Ti2WNbC4 in P4mm was studied in PET-MAD-S 1.6 (machine-learned potential), where its polycrystalline shear modulus in the Voigt-Reuss-Hill approximation equals 166.9 GPa, its polycrystalline Young's modulus (Hill) equals 413.0 GPa, its elastic stiffness constant C11 equals 469.4 GPa, its elastic stiffness constant C12 equals 223.6 GPa, its elastic stiffness constant C13 equals 94.27 GPa and its elastic stiffness constant C33 equals 592.4 GPa.
Within vdW-DF3-opt1, In2AlAs3 in Cm is found to have a formation energy from the elements of -0.1 eV per atom.
Within rMS-RPBEl, Ag2As in P4/nmm is found to have a computed bandgap energy of 0.0 eV.
Within MACE-MPA-0 (machine-learned potential), Ba3Sr3As4P2 in P-62m is found to have a volume of 33 Å³/atom.
MnIr2Al3 in P4/mmm was studied in GGA-PBEsol, where its polycrystalline transverse sound velocity equals 3.222 km s⁻¹ and its Debye temperature from elastic wave velocities equals 453.7 K.
Hg3SSe2 in I-4m2 was studied in LDA, where its elastic stiffness constant C44 equals 22.73 GPa, its VRH Poisson's ratio equals 0.384, its vL (polycrystal) equals 3.132 km s⁻¹, its polycrystalline transverse sound velocity equals 1.359 km s⁻¹ and its Debye temperature from elastic wave velocities equals 152.4 K.
TaRuCoAl in P4mm was studied in MS-B86bl, where its volume equals 14 Å³/atom.
Ba2AgAu4Sb3 in P-4m2 was studied in vdW-DF-cx, where its volume equals 25 Å³/atom.
Ca3La4O9 in R32 was studied in GGA-PBEsol, where its volume equals 17 Å³/atom.
Within r²SCAN, TiCu2Al in Fm-3m (+0.8% biaxial strain in the (001) plane) is found to have a ρ of 6.242 g cm⁻³, an avg. NN distance rNN of 2.594 Å, a minimum first-shell coordination distance d_min of Ti of 2.594 Å, a longest center-to-vertex distance in the Ti coordination polyhedron of 2.594 Å and a strain component in the direction normal to (001) of -1.117 %.
TaWZr2C4 in P2/m was studied in PET-OMat-S (machine-learned potential), where its volume equals 12 Å³/atom.
B19 MoIr in Pmma (-3% uniaxial strain along [001]) was studied in HSE06, where its electronic density of states near the Fermi level (within about 0.2 eV) equals 0.491 states/eV per atom, its Fermi velocity averaged over the Fermi surface equals 7.046 10⁵ m/s and its tension-positive uniaxial stress equals -18.06 GPa.
Within HSE06, ZnRuAs in P-62m is found to have a computed bandgap energy of 0.0 eV.
Within PET-OMat-S (machine-learned potential), ordered ZnS0.5Se0.25Te0.25 in Pm is found to have a volume of 23 Å³/atom.
VSi in P213 (on the lattice of WSi) was studied in LDA, where its electronic density of states near the Fermi level (within about 0.2 eV) equals 0.572 states/eV per atom.
Measurements on unstrained GaAs (F-43m) find a volume of 22.59 Å³/atom (diffraction). Within PET-OMat-S+D3(BJ) (machine-learned potential), GaAs (+2.4% uniaxial strain along [111]) is found to have a volume of 23 Å³/atom.